First-principles data

Q: What does mBJ give for ordered Cd0.4Hg0.6S0.2Te0.8 (space group Cm)?
A: The computed min. direct gap is 0.473 eV.

Q: What does GGA-PBEsol give for MgCdO2 (space group R3m)?
A: The computed min. direct gap is 0.688 eV.

Task: estimate the DD-PBE0 result for LuY2N3 (space group Imm2).
Answer: computed min. direct gap 3.343 eV

Q: What does HSE give for Y2InSbO7 (space group Ama2)?
A: The computed min. direct gap is 4.489 eV.
Experimentally, Y2InSbO7 (pyrochlore, Fd-3m) has an optical gap of 2.62 eV.

Q: What does r²SCAN+D3(BJ)-ATM give for Cs2TeO4 (space group I-42m)?
A: The computed min. direct gap is 3.801 eV.

Q: What does rev-vdW-DF2 give for Ba2Y2Ag2SeS5 (space group Cm) (on the lattice of Ba2La2Ag2SeS5)?
A: The computed min. direct gap is 1.157 eV.

Q: What does HSE give for Na2YBiO4 (space group P2/m) (under 7.5 GPa pressure)?
A: The computed min. direct gap is 3.525 eV.

Task: estimate the DFT-LDA result for HgPb4S5 (space group R-3m).
Answer: computed min. direct gap 0.403 eV

Task: estimate the HSE result for ordered Mg0.25Hg0.25Zn0.5S (space group P-4m2).
Answer: computed min. direct gap 2.360 eV

Task: estimate the PBE0 result for In2AlGa3P6 (space group P1).
Answer: computed min. direct gap 2.981 eV

Task: estimate the GW (G0W0@r²SCAN) result for Sr2NBr (space group R3m).
Answer: computed min. direct gap 3.086 eV

Q: What does HSE give for BeCd3Se4 (space group I-42m)?
A: The computed min. direct gap is 2.040 eV and the mh* (harmonic average over directions) is 0.318 m_0.

Q: What does DFT-LDA give for tetragonal silicon disulfide (space group I-42d)?
A: The computed min. direct gap is 2.719 eV.

Q: What does DFT-LDA give for ordered Ga0.5Al0.5N (space group R-3m) (+2.25% [0001] uniaxial strain)?
A: The computed min. direct gap is 2.180 eV.

Task: estimate the HSE result for AgAlTe2 (space group I-42d) (at 2 GPa).
Answer: computed min. direct gap 2.237 eV
When AgAlTe2 (chalcopyrite, I-42d) at ambient pressure is measured, the band gap is 2.27 eV (direct).

Task: estimate the LAK result for CsNa2Sc3Se6 (space group Cm).
Answer: computed min. direct gap 2.396 eV

Task: estimate the mTASK result for ordered CdSe0.25Te0.75 (space group P3m1).
Answer: computed min. direct gap 1.742 eV

Task: estimate the HSE result for Ta2O5 (space group C2/m) (+2% biaxial strain in the (100) plane).
Answer: computed min. direct gap 4.313 eV
Measurements on unstrained Ta2O5 (Amm2) find a band gap of 4.0 eV (powder, diffuse reflectance).

Task: estimate the HSE result for RbLi2YCl6 (space group R-3) (under 4 GPa pressure).
Answer: computed min. direct gap 6.884 eV

Q: What does HSE give for Mg5ZnO6 (space group P4/mmm) (+1% biaxial strain parallel to (001))?
A: The computed min. direct gap is 5.447 eV.

Q: What does HSE give for MgScInS4 (space group Imma)?
A: The computed min. direct gap is 1.704 eV.

Task: estimate the revPBE0 result for Mg3BN3 (space group P4/mmm).
Answer: computed min. direct gap 2.261 eV

Task: estimate the DFT-LDA result for Ge3P4 (space group P-43m).
Answer: computed min. direct gap 0.260 eV

Task: estimate the DD-r²SCANH result for Na3InI2Cl4 (space group P-1) (+3% biaxial strain in the (001) plane).
Answer: computed min. direct gap 4.713 eV